Calculated properties

formula  space group  system  functional  remark  result  experiment
InCuGa2O4  P-6m2  -  MACE-MPA-0+D3(BJ) (machine-learned potential)  -  elastic constant C44 35.01 GPa; Poisson's ratio (Hill average) 0.312; longitudinal speed of sound in a polycrystal 5.883 km/s; transverse speed of sound in a polycrystal 3.073 km/s; elastic Debye temperature 445.4 K  -
MnFe$_2$Ni$_9$  #164  -  SevenNet-l3i5 (machine-learned potential)  -  elastic constant C44 69.24 GPa  -
Zn$_3$Al$_2$O$_6$  #160  -  SevenNet-l3i5 (machine-learned potential)  -  elastic constant C44 49.33 GPa; Poisson's ratio (Hill average) 0.356; longitudinal speed of sound in a polycrystal 7.010 km/s; transverse speed of sound in a polycrystal 3.316 km/s; elastic Debye temperature 501.1 K  -
La$_2$Sc$_2$PbSi  #107  -  PET-OMAD-S (machine-learned potential)  -  elastic constant C44 5.42 GPa; Poisson's ratio (Hill average) 0.341  -
LaGa$_2$N$_3$  #164  -  PET-OMAD-S (machine-learned potential)  -  elastic constant C44 56.85 GPa  -
In$_2$AlP$_2$As  #119  -  MACE-MPA-0 (machine-learned potential)  -  elastic constant C44 41.45 GPa  -
PbWO$_4$  #141  -  PET-MAD-S 1.6 (machine-learned potential)  -  elastic constant C44 12.78 GPa; Poisson's ratio (Hill average) 0.384; longitudinal speed of sound in a polycrystal 3.549 km/s; transverse speed of sound in a polycrystal 1.539 km/s; elastic Debye temperature 200.1 K  -
HfZrSi$_2$S$_8$  #89  -  PET-MAD-S 1.6 (machine-learned potential)  -  elastic constant C44 48.80 GPa  -
NaLaAsI  #123  -  PBE+D3  doubtful  elastic constant C44 14.75 GPa; Poisson's ratio (Hill average) 0.263; longitudinal speed of sound in a polycrystal 3.939 km/s; transverse speed of sound in a polycrystal 2.233 km/s; elastic Debye temperature 236.5 K  -
YSc3GaN5  R3m  -  MACE-MPA-0+D3(BJ) (machine-learned potential)  -  elastic constant C44 119.9 GPa  -
TiRh$_2$Al  #123  -  MACE-MPA-0 (machine-learned potential)  doubtful: the cell is unstable against strain in DFT  elastic constant C44 79.45 GPa; Poisson's ratio (Hill average) 0.385; longitudinal speed of sound in a polycrystal 5.584 km/s; transverse speed of sound in a polycrystal 2.411 km/s; elastic Debye temperature 334.9 K  -
MgO  #136  -  PET-OMat-S (machine-learned potential)  -  elastic constant C44 48.47 GPa; Poisson's ratio (Hill average) 0.332  MgO (Fm-3m): Poisson's ratio = 0.18 (295 K, Voigt-Reuss-Hill average of measured elastic constants)
HfZrC$_2$  #123  with the lattice vectors of HfTiC$_2$  PET-MAD-S 1.6 (machine-learned potential)  -  elastic constant C44 170.8 GPa; Poisson's ratio (Hill average) 0.234; longitudinal speed of sound in a polycrystal 7.582 km/s; transverse speed of sound in a polycrystal 4.466 km/s; elastic Debye temperature 654.1 K  -
fcc Cu  -  -  DFT-PBE  -  elastic constant C44 78.80 GPa; Poisson's ratio (Hill average) 0.338; longitudinal speed of sound in a polycrystal 4.852 km/s; transverse speed of sound in a polycrystal 2.400 km/s; elastic Debye temperature 350.4 K  C44 = 75.4 GPa (single crystal, 298 K, adiabatic), Poisson's ratio = 0.33 (polycrystal, cast), longitudinal speed of sound = 4660 m/s (ultrasonic), transverse speed of sound = 2.26 km/s (293 K, isotropic solid), Debye temperature = 315 K (fcc, mean value)
Sn$_3$Ge$_3$P$_8$  #166  -  MACE-MPA-0 (machine-learned potential)  -  elastic constant C44 14.61 GPa; Poisson's ratio (Hill average) 0.386; longitudinal speed of sound in a polycrystal 4.536 km/s; transverse speed of sound in a polycrystal 1.952 km/s; elastic Debye temperature 234.3 K  -
Pt$_3$Pd$_5$Si$_4$  #156  -  MACE-MPA-0 (machine-learned potential)  -  elastic constant C44 74.03 GPa; Poisson's ratio (Hill average) 0.344; longitudinal speed of sound in a polycrystal 4.472 km/s; transverse speed of sound in a polycrystal 2.183 km/s; elastic Debye temperature 293.5 K  -